DFT results

GGA-PBE predicts that A-type yttria has a density of 5.451 g/cm³, a mean distance to the nearest neighbour of 2.280 Å, a lattice constant a of 3.670 Å, a lattice constant c of 5.898 Å and a mean distance from Y to its 7 nearest neighbours of 2.385 Å. In the lab, Y2O3 (Ia-3) shows a density of 5.01 g/cm³ (298 K).
PBE+D3(BJ) gives a freestanding sheet of ordered GaSe$_{0.5}$S$_{0.5}$ (bilayer, parallel stacking, S over Se) a binding energy of the two layers of 0.196 J/m².
MACE-MPA-0 (machine-learned potential) gives ordered Ba$_{1.5}$Sr$_{0.5}$Sb [Immm] a formation energy of -0.86 eV/atom.
DFT-LDA gives intermetallic Hf$_{3}$Ta$_{3}$Ti$_{2}$ [Pmma] (2/2 superlattice) a volume of 18.0 Å³/atom.
GGA-PBEsol predicts that MgCdPbZnTe$_{4}$ [Cm] (2/2 superlattice) has a volume of 33.5 Å³/atom.
HSE03 gives a freestanding sheet of SnZnSe$_{2}$ (tin zinc selenide) (bilayer, parallel stacking, Se over Zn) (remark: doubtful) an ionization potential of 6.58 eV.
SCAN gives FeCoNi2B4 [Pmm2] (1 + 1 superlattice) a density of states within about 0.4 eV of the Fermi level of 0.298 states/eV per atom, a spin polarisation near the Fermi level of 7.22 % and a largest spin moment on one atom of 1.550 μB.
PET-OMat-S (machine-learned potential) predicts that ordered Ta$_{0.5}$Nb$_{0.5}$As$_{0.5}$P$_{0.5}$ [Pmn2$_{1}$] (2/2 superlattice) has a shear modulus (Hill average) of 101.1 GPa and a Young's modulus (Hill average) of 255.7 GPa.
rSCAN gives Nb6InPt [P-4m2] (2 + 2 superlattice) (remark: doubtful: it includes the strain energy of another functional's geometry) a formation energy of -0.25 eV/atom.
GGA-PBE gives Mn$_{2}$NiCuSb$_{2}$ (manganese nickel copper antimonide) [P$\bar{4}$m2] a density of states within about 0.4 eV of the Fermi level of 0.370 states/eV per atom, a spin polarisation near the Fermi level of -0.76 % and a largest spin moment on one atom of 3.751 μB.
GGA-PBEsol predicts that ordered Cd$_{0.5}$Zn$_{0.5}$Te [I$\bar{4}$2d] has a formation energy of -0.39 eV/atom.
GGA-PBEsol predicts that ordered In$_{0.25}$Al$_{0.75}$P [Amm2] has a hole mass (harmonic mean over directions) of 0.297 m_e.
GGA-PBE gives FeCoPt$_{3}$PdNi$_{2}$ [Pmm2] (2/2 superlattice) a formation energy of -0.10 eV/atom.
HSE06@PBE predicts that ordered Cd$_{0.5}$Zn$_{0.5}$Se$_{0.5}$Te$_{0.5}$ [P3m1] has a calculated band gap of 1.57 eV.
GGA-PBEsol predicts that FeSeS [P2$_{1}$2$_{1}$2] (2/2 superlattice) has a shear modulus (Hill average) of 115.1 GPa, a Young's modulus (Hill average) of 275.1 GPa, a Poisson's ratio (Hill average) of 0.195, a longitudinal speed of sound in a polycrystal of 6.911 km/s, a transverse speed of sound in a polycrystal of 4.252 km/s and an elastic Debye temperature of 572.7 K.
MS2 predicts that NaAgSe (sodium silver selenide) [P4/nmm] (remark: doubtful: it includes the strain energy of another functional's geometry) has a formation energy of -0.63 eV/atom.
rev-vdW-DF2 gives a freestanding sheet of CrPI (bilayer, parallel stacking, P over Cr) a density of states within about 0.2 eV of the Fermi level of 0.567 states/eV per atom, a spin polarisation near the Fermi level of 98.53 %, a largest spin moment on one atom of 2.352 μB and a binding energy of the two layers of 0.551 J/m².
r2SCAN meta-GGA gives TiHfCN [P4/mmm] a calculated band gap of 0.00 eV.
GGA-PBEsol gives LiAg$_{2}$Ge (lithium silver germanide) [Fm$\bar{3}$m] a density of 7.843 g/cm³, a mean distance to the nearest neighbour of 2.728 Å, a lattice constant a of 6.300 Å and a mean distance from Ge to its 8 nearest neighbours of 2.728 Å. In experiments on it, a = 6.326 Å (diffraction).
PET-OMat-S (machine-learned potential) predicts that ZrCrN$_{2}$ (zirconium chromium nitride) [P4/mmm] has a volume of 10.9 Å³/atom.
DFT-LDA predicts that a freestanding sheet of ScSbSe$_{2}$Te (remark: doubtful) has an electron affinity of 4.05 eV.
revPBE gives Si3GeSn2 [Cm] a formation energy of 0.12 eV/atom.
revPBE gives B$_{4}$AsPSb$_{2}$ [R3m] (1/1 superlattice) (remark: doubtful: it includes the strain energy of another functional's geometry) a formation energy of 0.21 eV/atom.
GGA-PBEsol predicts that Ti2TaNbRu4 [P4/mmm] (2 + 2 superlattice) has a formation energy of -0.49 eV/atom.
r2SCAN meta-GGA predicts that MgGeP2 [I-42d] has a density of 3.000 g/cm³, a mean distance to the nearest neighbour of 2.382 Å, a lattice constant a of 5.757 Å, a lattice constant c of 10.62 Å and a mean distance from P to its 4 nearest neighbours of 2.434 Å. In the lab, MgGeP2 (sphalerite, F-43m) shows a density of 2.92 g/cm³ (298 K, X-ray).
GGA-PBE predicts that ordered Hf$_{0.25}$Zr$_{0.25}$Ti$_{0.5}$Si$_{0.5}$Ge$_{0.5}$ [Pm] (2/2 superlattice) has a density of states within about 0.4 eV of the Fermi level of 0.386 states/eV per atom.
optB88-vdW predicts that Sc$_{2}$NbVSi$_{4}$ (scandium niobium vanadium silicide) [Pm] (2/2 superlattice) has a density of states within about 0.4 eV of the Fermi level of 0.469 states/eV per atom.
PBE+D3(BJ) predicts that a freestanding sheet of WSTe (bilayer, parallel stacking, S over Te) (remark: doubtful) has an ionization potential of 3.14 eV.
GGA-PBE gives L10 NiPd [P4/mmm] (1 + 1 superlattice) a density of 10.36 g/cm³, a mean distance to the nearest neighbour of 2.631 Å, a lattice constant a of 2.709 Å, a lattice constant c of 3.608 Å, a mean distance from Pd to its 12 nearest neighbours of 2.657 Å and a mean distance from Ni to its 12 nearest neighbours of 2.657 Å.
DFT-LDA predicts that wurtzite InP [P63mc] has a hole mass (harmonic mean over directions) of 0.145 m_e. Experiment gives InP (P63mc) a hole mass of 0.25 m_e (nanostructure, in the basal plane, magneto-photoluminescence up to 29 T).
GGA-PBEsol predicts that ordered Hf$_{0.5}$Ti$_{0.5}$NbN$_{2}$ [P2/m] has a volume of 10.4 Å³/atom.
GGA-PBEsol gives In$_{2}$BiSbSe$_{4}$ [C2/m] a calculated band gap of 0.00 eV.